Compound & Space group & Functional & Remark & Volume [Å³/atom] & experimental value \\
\hline
D03 Fe3Ga & Fm-3m & OFR2 & - & 11.6 & Fe3Ga (Pm-3m): volume = 12.45 Å³/atom (diffraction) \\
Ba2YCu3O7 & Pmmm & r2SCAN+rVV10 & - & 13.1 & volume = 13.24 Å³/atom (diffraction) \\
sapphire (Al2O3) & - & r2SCAN meta-GGA & - & 8.5 & volume = 8.47 Å³/atom (diffraction) \\
CoB & Pnma & B3LYP & - & 7.7 & volume = 7.86 Å³/atom (diffraction) \\
orthorhombic As2O5 & - & revTPSS & - & 12.5 & volume = 12.07 Å³/atom (diffraction) \\
WOF4 & P-1 & r2SCAN meta-GGA & - & 14.7 & WOF4 (C2/m): volume = 14.86 Å³/atom (diffraction) \\
Heusler Ni2NbSn & - & vdW-DF3-opt2 & - & 14.6 & volume = 14.74 Å³/atom (diffraction) \\
FeSi-type RuGe & - & revPBE+D3 & - & 13.9 & - \\
monoclinic BiMnO3 & C2/c & vdW-DF-cx & - & 12.0 & - \\
TaCl4 & C2/m & BLYP & - & 74.8 & volume = 24.57 Å³/atom (diffraction) \\
Ba2ZnSi2O7 & C2/c & HSE06+D3 & - & 14.5 & volume = 14.81 Å³/atom (293 K, diffraction) \\
Cs2AgVS4 & Fddd & r2SCAN meta-GGA & - & 31.6 & volume = 30.87 Å³/atom (diffraction) \\
antifluorite Mg2Ge & Fm-3m & vdW-DF-cx & - & 21.6 & - \\
B2 IrAl & Pm-3m & revPBE & - & 13.9 & - \\
LaAu & Pnma & r2SCANh & - & 27.7 & - \\
GaMo4S8 & F-43m & PBE+U & - & 21.4 & volume = 17.77 Å³/atom (diffraction) \\
rutile ZnF2 & - & PET-MAD (a learned potential that was trained on r2SCAN), at its own relaxed structure and not DFT's & - & 11.5 & volume = 11.56 Å³/atom (293 K, diffraction) \\
CaAlSiN3 & Cc & PBE0 & - & 11.7 & - \\
alpha-ZrW2O8 & - & vdW-DF3-opt2 & - & 17.9 & volume = 17.44 Å³/atom (diffraction) \\
IrSe2 & Pnma & BEEF-vdW & - & 20.6 & volume = 19.35 Å³/atom (diffraction) \\
HgCr2S4 & Fd-3m & DFT (PBEsol) & - & 18.8 & - \\
orthorhombic PdS2 & Pbca & DFT-LDA & - & 17.6 & volume = 18.99 Å³/atom (diffraction) \\
Cs3Bi2I6Cl3 & P-3m1 & SCAN & - & 42.9 & - \\
FeV2O4 & Fd-3m & PBE+D3 & D3 may have made this false & 10.4 & volume = 10.79 Å³/atom (diffraction) \\